Calculated properties

At the PBE level, IrAg intermetallic (space group R-3m) shows a ρ_calc of 15.73 g cm⁻³, an average nearest-neighbour interatomic distance of 2.764 angstrom, an a of 2.764 angstrom, a cell parameter along the c axis of 14.37 angstrom and an average nearest-neighbor distance at the 12-coordinate Ir site of 2.821 angstrom.
At the PET-OMat-S (machine-learned potential) level, TaSbO₅ (space group Pm) shows a bulk modulus of 176 GPa.
At the PBE+U level, Gd₅B₈Ge₂ (space group P4/mbm) shows a mean atomic volume of 15 Å³/atom.
According to PBE, the lithium calcium aluminum phosphide LiCaAlP₂ (space group Pmmm) ((001) plane strained biaxially by -0.75%) has a mean atomic volume of 24 Å³/atom.
According to PET-OMAD-S+D3(BJ) (machine-learned potential), W₂S₃Se (space group Pmm2) (ε_[001] = +2%, uniaxial) (remark: without LO-TO splitting) has an ω_max(Γ) of 426 cm^-1.
According to PBE, Li2PbNb2O7 (space group I4/mmm) has a mean atomic volume of 12 Å³/atom.
At the LDA level, the strontium iron zirconium oxide SrFe₂ZrO₆ (space group R32) shows a maximum local spin moment of 3.595 Bohr magnetons.
At the r2SCAN+D3(BJ) level, AuGaNI (space group R3m) shows an a of 3.159 angstrom, a cell parameter along the c axis of 29.35 angstrom, a ρ_calc of 8.005 g cm⁻³ and an average nearest-neighbour interatomic distance of 2.493 angstrom.
At the PET-OMat-S (machine-learned potential) level, RuFe3C4 (space group R3) (remark: without LO-TO splitting) shows an ω_max(Γ) of 762 cm^-1.
At the r2SCANh level, Hf₂ZrSiO₈ (space group Amm2) shows a calculated direct gap Eg,dir of 5.040 eV.
At the LDA level, a sheet of InI (+1% uniaxial strain in its plane, at right angles to a shortest lattice vector, other dimensions held) shows an electron effective mass m* of 0.20 m₀.
At the PET-OMAD-S (machine-learned potential) level, the tin silicide SnSi₃ (space group R-3m) shows a mean atomic volume of 25 Å³/atom.
According to SevenNet-0 (machine-learned potential), the tantalum niobium oxide TaNbO₄ (space group Cmmm) has a polycrystalline shear modulus in the Voigt-Reuss-Hill approximation of 69.18 GPa and a VRH Young's modulus of 187.4 GPa.
At the HSE06@PBE level, Mo₂Se₃Te (space group P3m1) (ε_[0001] = +0.75%, uniaxial) shows a calculated energy band gap of 1.0 eV. As measured, Mo2Se3Te (alloy, P63/mmc) has an optical gap of 1.42 eV (1 layer, photoluminescence peak).
According to PBEsol, Au has a bulk modulus of 175 GPa. In experiments on Au (Fm-3m), the bulk modulus is 166 GPa (298 K).
According to PET-OMat-S (machine-learned potential), the yttrium vanadium thallium carbide Y₃V₃Tl₂C₂ (space group P-4m2) (remark: without LO-TO splitting) has an ω_max(Γ) of 609 cm^-1.